[DFT-PBEsol] In2GaAlO6 (space group P-6m2), +2.4% biaxial strain in the (0001) plane: static dielectric constant = 12.3
[DFT (LDA)] zinc-blende AlP (space group F-43m), +0.75% uniaxial strain along [001]: static dielectric constant = 10.5 [experiment: unstrained AlP (F-43m): static permittivity = 9.8 (compilation)]
[DFT-PBEsol] monoclinic ordered CdS0.75Se0.25 (space group Pm) (remark: doubtful): static dielectric constant = 10.1
[DFT-PBEsol] tetragonal Cs2PdBr4 (space group P4/mmm): static dielectric constant = 5.3